rhombohedral PbGeSi3 (R3m)
functional: DFT (PBEsol)
energy of formation: 0.25 eV per atom

tetragonal Au4Sc (I4/m)
functional: BEEF-vdW
energy of formation: -0.51 eV per atom
experimental value: formation enthalpy -286.5 kJ/mol (high-temperature direct synthesis calorimetry)

orthorhombic WTiN2 (Pmm2)
functional: DFT (LDA)
energy of formation: -1.47 eV per atom

ZrTaW2Ge2 (P4mm)
functional: optB86b-vdW
remark: doubtful: it includes the strain energy of another functional's geometry
energy of formation: -0.23 eV per atom

Cd2Pb2ZnSe5 (R3m)
functional: DFT (r2SCAN)
energy of formation: -0.62 eV per atom

trigonal NiPd2Si6 (P-3m1)
functional: DFT (LDA)
energy of formation: -0.33 eV per atom

TaMoN (P4/nmm)
functional: PET-OMAD-S (machine-learned potential)
energy of formation: -0.92 eV per atom

rhombohedral In2CdGeO6 (R-3)
functional: PBEsol+D3
energy of formation: -1.54 eV per atom

AgCuHgGeS4 (I-4)
functional: DFT (r2SCAN)
energy of formation: -0.35 eV per atom

K2LiGaF6 (Fm-3m)
functional: DFT (LDA)
remark: doubtful: it includes the strain energy of another functional's geometry
energy of formation: -3.12 eV per atom

orthorhombic As2ZrO5 (Cmc21)
functional: DFT (r2SCAN)
energy of formation: -2.10 eV per atom

BaSrCa2N8 (P2)
functional: SevenNet-l3i5 (machine-learned potential)
energy of formation: -0.54 eV per atom

tetragonal Mo3Ta2Ti (P4/mmm)
functional: hybrid DFT (HSE06)
energy of formation: -0.11 eV per atom

monoclinic In5N2PAs2 (Cm)
functional: PET-OMat-S (machine-learned potential)
energy of formation: 0.00 eV per atom

tetragonal Al2YLa5C2 (I4/mmm)
functional: PET-OMat-S (machine-learned potential)
energy of formation: -0.25 eV per atom

monoclinic YBS3 (C2/m)
functional: DFT (r2SCAN)
energy of formation: -1.35 eV per atom

trigonal Al3GaIn2Se3S3 (P31m)
functional: rVV10
energy of formation: -0.71 eV per atom

rhombohedral Zr2N (R-3m)
functional: hybrid DFT (HSE06)
energy of formation: -1.26 eV per atom

orthorhombic NbTa2Si6 (C222)
functional: DFT (r2SCAN)
energy of formation: -0.49 eV per atom

monoclinic Zn3Mg3SiO8 (C2/m)
functional: DFT (PBEsol)
energy of formation: -2.23 eV per atom

rhombohedral Pb2AlNaO6 (R3)
functional: PBEsol+D3
remark: doubtful: it includes the strain energy of another functional's geometry
energy of formation: -1.64 eV per atom

rhombohedral AuK4RbSb2 (R-3m)
functional: MS1
energy of formation: -0.51 eV per atom

trigonal Cd2RbCsAs2 (P-3m1)
functional: MS2
remark: doubtful: it includes the strain energy of another functional's geometry
energy of formation: -0.38 eV per atom

monoclinic AlInO3 (P21/m)
functional: MACE-MPA-0 (machine-learned potential)
energy of formation: -2.43 eV per atom